monoclinic La2Fe2SiGe3 (space group Pm, no. 6); HISS (remark: doubtful: it includes the strain energy of another functional's geometry); energy of mixing from LaFeSi2 and LaFeGe2 in the P21/m structure -34.55 meV/atom
Ru2CuAl3 (space group Pmma), (001) surface, 12.6 Å film; DFT-PBEsol; surface energy 1.5 J/m²
hexagonal Hf2ZnC (space group P6_3/mmc, no. 194), (10-10) surface, 14.0 Å thick film; DFT-HSE06; computed band gap 0.0 eV
orthorhombic Ag4AuSnBiSb (space group I2_12_12_1, no. 24); DFT-PBEsol; formation energy 0.1 eV per atom
xifengite (Fe5Si3), point defect Nb_{Fe} (8-fold site), 1 of 20 replaced; r²SCAN+rVV10; density of states within about 0.4 eV of the Fermi level 0.663 states/eV per atom; spin polarisation near the Fermi level -53.48 %; net spin moment of the cell 37.08 μB; largest spin moment on one atom 2.431 μB
orthorhombic Mg4La2IrCu (space group Amm2, no. 38), point defect Ir_{Mg} (q = 0) (next to 1 Cu, 2 Ir, 5 La and 4 Mg), 24-atom host supercell, chemical potentials taken from the elemental phases; SevenNet-l3i5 (machine-learned potential); formation energy 0.0 eV
Fe4Pt3Ni (space group P4/mmm), (110) surface, 5.6 Å film; DFT-r2SCAN; work function 4.9 eV
tetragonal Zr2Rh2Au (space group P4/mbm, no. 127), point defect Nb_{Zr}, 1 of 12 replaced; DFT-r2SCAN; lattice constant a 7.405 Å; lattice constant c 3.249 Å; mean distance from the doped site to its 6 nearest neighbours 2.646 Å; change in volume per atom -0.640 %
cubic AuCu (space group Pm-3m, no. 221), (110) surface, 6.5 Å thick film; DFT (LDA) (remark: doubtful: it includes the strain energy of another functional's geometry); surface energy 1.4 J/m²
NiAs-type aluminum phosphide (space group P6_3/mmc, no. 194), (10-10) surface, 12.4 Å thick film; HSE12 (remark: doubtful: it includes the strain energy of another functional's geometry); surface energy 1.2 J/m²
monoclinic Al5As3Se3 (space group Pm, no. 6), point defect Va_{Al} (q = 0) (next to 4 As), 33-atom supercell; DFT (LDA) (remark: doubtful: the moment doesn't fit the electron count, so bands are partly filled on this k-mesh); net spin moment of the cell 0.648 μB; largest spin moment on one atom 0.067 μB
rhombohedral Cd2Zn5S5Se2 (space group R3m, no. 160), point defect Va_{Zn} (q = 0) (site 1 of 5), 42-atom host supercell, chemical potentials taken from the elemental phases; PBEsol+D3(BJ) (remark: doubtful: it includes the strain energy of another functional's geometry); formation energy 4.1 eV
orthorhombic BaY2NiO5 (space group Immm, no. 71); PBEsol+DMFT (remark: not the ground state); largest lasting moment of a d shell in the paramagnet 1.842 μB; largest instantaneous moment of a d shell 1.892 μB
chalcopyrite copper aluminum disulfide, point defect P_{Al}, 1 of 8 replaced; DFT-r2SCAN; computed widest gap near the Fermi level 1.292 eV; computed gap between filled and empty levels 1.292 eV [observed: undoped CuAlS2 (chalcopyrite, I-42d): band gap = 3.49 eV (300 K, direct, electroreflectance)]
cubic TaTcIrAl (space group F-43m, no. 216), (110) surface, 10.9 Å thick film; HSE12s; work function 4.6 eV
hexagonal manganese diboride (space group P6/mmm, no. 191); WC; density of states within about 0.4 eV of the Fermi level 0.266 states/eV per atom; largest spin moment on one atom 2.125 μB [observed: ordered moment = 2.6 μB (powder, for Mn, neutron diffraction)]
tetragonal CuAuSn (space group I4/mmm, no. 139); OFR2; density of states within about 0.4 eV of the Fermi level 0.305 states/eV per atom
MgHgS2 (space group Pmc21), (010) surface, 14.0 Å film; TASK; ionization potential 6.5 eV
Ga6P5As (space group C2); SCAN+rVV10 (remark: doubtful: it includes the strain energy of another functional's geometry); formation energy -0.4 eV per atom
γ′-Pt3Al, (311) surface, 4.7 Å thick film; r²SCAN+rVV10; surface energy 2.3 J/m²
monoclinic Zr5Ru (space group C2/m, no. 12), (100) surface, 10.2 Å thick film; optB88-vdW; density of states within about 0.2 eV of the Fermi level 1.351 states/eV per atom
cubic SrYIr4 (space group F-43m, no. 216), point defect Ir_{Y} (q = 0), 24-atom supercell; DFT-PBEsol; density of states within about 0.4 eV of the Fermi level 0.880 states/eV per atom
arsenic trioxide, point defect Va_{O} (q = 0) (site 1 of 3) in a sheet, 20-atom supercell; DFT-HSE06; height between the outermost atoms 2.185 Å; mean outward shift of the defect site's first shell of neighbours -0.298 Å; largest shift of a host atom 1.677 Å
rhombohedral Ti3Nb2Al2C3 (space group R3m, no. 160), point defect Va_{C} (q = 0) (site 3 of 3), 40-atom host supercell, chemical potentials taken from the elemental phases; PET-MAD-S 1.6 (machine-learned potential); formation energy 3.3 eV